First-principles data

Compound & Space group & System & Theory & Remark & Result & experiment \\
\hline
PbGe2Si5 & Pmm2, no. 25 & - & r2SCAN+rVV10 & - & volume 22.8 Å³/atom & - \\
BaSc2B2O7 & Cmcm & - & r2SCAN-L & - & theoretical band gap 4.91 eV & - \\
2H-MoTe2 & P63/mmc & -0.75% biaxial strain in the (11-20) plane & r2SCAN+rVV10 & - & volume 25.4 Å³/atom & unstrained MoTe2 (P63/mmc): volume = 24.96 Å³/atom (diffraction) \\
CO2 & P42/mnm & - & HSE06+D3 & doubtful: two programs disagree under rVV10 & volume 15.1 Å³/atom & CO2 (Pa-3): volume = 14.82 Å³/atom (150 K, diffraction) \\
LaHAt2 & R3m, no. 160 & on the lattice of LaFAt2 & rev-vdW-DF2 & - & theoretical smallest direct gap 2.615 eV & - \\
Zr2V2PtSe10 & P3m1, no. 156 & on the lattice of Zr2Sn2PtSe10 & r2SCAN+rVV10 & - & density of states within about 0.4 eV of the Fermi level 0.388 states/eV per atom; spin polarisation near the Fermi level 70.47 %; largest spin moment on one atom 1.649 μB & - \\
FeNi4Zn3 & P4/mmm & +2% biaxial strain in the (001) plane, other dimensions held & DFT (r2SCAN) & - & density of states within about 0.2 eV of the Fermi level 0.491 states/eV per atom; spin polarisation near the Fermi level -36.94 %; largest spin moment on one atom 3.113 μB & - \\
HfTi2N3 & C2/m, no. 12 & +0.5% biaxial strain in the (010) plane & DFT-LDA & - & theoretical band gap 0.00 eV & - \\
Zr7AlN2 & Fm-3m, no. 225 & - & BEEF-vdW & - & formation energy -0.77 eV/atom & - \\
BaMg2La & Fm-3m, no. 225 & - & GW (G0W0 from PBEsol) & - & theoretical band gap 0.00 eV & - \\
HfV4C5 & R-3m, no. 166 & - & SevenNet-l3i5 (machine-learned potential) & - & elastic constant C44 196.8 GPa; Poisson's ratio (Hill average) 0.277; longitudinal speed of sound in a polycrystal 8.066 km/s; transverse speed of sound in a polycrystal 4.478 km/s; elastic Debye temperature 697.0 K & - \\
Zr4C & Pm-3m & - & DFT (PBEsol) & - & lowest optical phonon at the zone centre (negative if imaginary) 142.4 cm⁻¹ & - \\
Ba2Zn2Sn & C2/c, no. 15 & - & DFT (PBEsol) & - & volume 29.1 Å³/atom & - \\
Nb2AuAl & I4/mmm, no. 139 & - & rSCAN & - & formation energy -0.36 eV/atom & - \\
In2Al2Ga2Te5Se & Cm, no. 8 & +4.5% uniaxial strain along [010], other dimensions held & HSE06+D3 & - & theoretical band gap 1.41 eV & - \\
BaYCo2O5 & P4/mmm, no. 123 & spins alternating (001) planes & PBEsol+SOC & - & density of states within about 0.2 eV of the Fermi level 1.056 states/eV per atom; largest spin moment on one atom 1.912 μB; largest orbital moment on one atom, in size 0.133 μB & - \\
PbCdS2 & P4/mmm, no. 123 & - & DFT (r2SCAN) & - & density of states within about 0.2 eV of the Fermi level 0.101 states/eV per atom & - \\
shandite-type Rh3Pb2S2 & - & +1.6% biaxial strain in the (0001) plane & PET-OMAD-S (machine-learned potential) & - & energy relative to the unstrained cell 5.379 meV/atom; mean in-plane stress, positive in tension 2.798 GPa & - \\
W2MoSi2 & P4/mbm, no. 127 & - & hybrid DFT (HSE06) & - & bulk modulus 268 GPa & - \\
HfTaW2Ge2 & P4mm, no. 99 & - & DFT (PBEsol) & - & formation energy -0.23 eV/atom & - \\
CrSn3 & I4/mmm & - & PBEsol+DMFT & - & largest lasting moment of a d shell in the paramagnet 4.474 μB; largest instantaneous moment of a d shell 4.540 μB & - \\
LiCuAg3Zn4 & Imm2, no. 44 & +0.5% biaxial strain in the (010) plane & optB88-vdW & - & density of states within about 0.2 eV of the Fermi level 0.272 states/eV per atom & - \\
Pb2Cd2SSe3 & Cm, no. 8 & at 3 GPa & DFT (r2SCAN) & - & volume 24.3 Å³/atom & - \\
Li6TaBiO8 & Fmm2, no. 42 & - & r2SCAN+SOC & - & volume 9.7 Å³/atom & - \\